Ru7Nb2Ta5 [P4/mmm, tetragonal], (001) plane strained biaxially by +1.5% / GGA-PBEsol / electronic density of states near the Fermi level (within about 0.4 eV): 0.908 states/eV per atom / average in-plane stress (σ_xx + σ_yy)/2 (tensile > 0): 4.497 GPa
FeB-type HfSi, (100) in-plane biaxial strain of +2.4%, no out-of-plane cell relaxation / RPBE / electronic density of states near the Fermi level (within about 0.2 eV): 0.226 states/eV per atom
Eu2Mn2RuGe5 [Ibam] / PBE+U / maximum site-projected spin moment: 6.710 μ_B
ZrCrCN [Cm, monoclinic] / MACE-MPA-0 (machine-learned potential) / Hill-averaged shear modulus G_H: 104.5 GPa / Hill-averaged Young's modulus: 268.3 GPa / maximum zone-centre phonon frequency ω_max of the modelled cell: 509.7 1/cm / Voigt-Reuss-Hill Poisson ratio ν_VRH: 0.283 / longitudinal sound velocity v_l (polycrystalline): 7.124 km s⁻¹ / aggregate shear-wave velocity V_S: 3.917 km s⁻¹
MnZnTe2 [Pmmm, orthorhombic], (010) plane strained biaxially by +2.25% / GGA-PBEsol / unit-cell parameter a: 4.055 Å / unit-cell parameter b: 3.914 Å / cell length c: 5.801 Å / ρ: 6.774 g cm⁻³ / mean nearest-neighbour distance: 2.818 Å / minimum first-shell distance around Zn: 2.818 Å
BaCsSb4 [Pm, monoclinic], (100) plane strained biaxially by +1% / TPSS / electronic density of states near the Fermi level (within about 0.2 eV): 0.306 states/eV per atom
GeSi6C7 [I-4m2, tetragonal], (100) plane strained biaxially by -1% / GGA-PBE / cell length c: 30.55 Å / ρ: 3.660 g cm⁻³ / mean nearest-neighbour distance: 1.890 Å / minimum first-shell distance around Ge: 1.951 Å / longest Ge bond length in the first coordination shell: 1.959 Å / (100) out-of-plane strain: 0.314 %
Pb5C4Ge [R3m, rhombohedral] / optB88-vdW / electronic density of states near the Fermi level (within about 0.2 eV): 0.189 states/eV per atom
NiFe [Pm-3m, cubic] / GGA-PBEsol (remark: without LO-TO splitting) / maximum zone-center phonon frequency (no LO-TO splitting): 215 1/cm
ordered Hf0.75Ti0.25S2 [P2/m, monoclinic] / DFT-LDA (remark: doubtful: the gap is so narrow that the bands may be inverted) / hole effective mass (harmonic mean over directions): 0.540 m_e
sinoite (Si2N2O) / GGA-PBEsol / average volume per atom: 12 Å³/atom; vs measured: volume = 11.70 Å³/atom (diffraction)
CdK2Se2O6 [R-3m, rhombohedral] / GGA-PBEsol / average volume per atom: 16 Å³/atom; vs measured: volume = 16.14 Å³/atom (298 K, diffraction)